Computed values

- B2 TiRu in Pm-3m, +1% biaxial strain in the (110) plane: PET-OMat-S (machine-learned potential) volume 14.8 Å³ per atom; vs lab value: unstrained TiRu (Pm-3m): volume 14.47 Å³/atom (diffraction)
- alpha-quartz SiO2 in P3121, -1.5% biaxial strain in the (0001) plane: Vashishta (force field) volume 12.3 Å³ per atom; vs lab value: unstrained SiO2 (P3221): volume 12.56 Å³/atom (diffraction)
- fcc Ir: PBE volume 14.5 Å³ per atom; vs lab value: volume 14.15 Å³/atom (diffraction)
- BaGaGeH in P3m1: MACE-MPA-0 (machine-learned potential) volume 21.6 Å³ per atom
- δ-TiH2 in Fm-3m, -1.5% biaxial strain in the (001) plane: r2SCAN volume 7.2 Å³ per atom; vs lab value: unstrained TiH2 (Fm-3m): volume 7.25 Å³/atom (diffraction)
- tetragonal AgTi₃ in I4/mmm: AM05 volume 16.4 Å³ per atom; vs lab value: AgTi3 (P4/mmm): volume 17.31 Å³/atom (diffraction)
- cubic RhGa₃ in Pm3̄m: r2SCAN volume 14.7 Å³ per atom; vs lab value: RhGa3 (Cmc21): volume 15.56 Å³/atom (diffraction)
- fluorite CdF₂: PBEsol volume 13.1 Å³ per atom; vs lab value: volume 13.03 Å³/atom (diffraction)
- rock-salt LiCl: LDA volume 15.3 Å³ per atom; vs lab value: volume 17.00 Å³/atom (diffraction)
- rhombohedral CaCN₂ in R3̄m, +0.8% biaxial strain in the (0001) plane: PBEsol volume 14.4 Å³ per atom; vs lab value: unstrained CaCN2 (R-3m): volume 14.54 Å³/atom (diffraction)
- spinel ZnIn2O4 in Fd-3m: PBEsol volume 12.7 Å³ per atom
- B2 IrAl in Pm-3m, at 2.5 GPa: PBE volume 13.6 Å³ per atom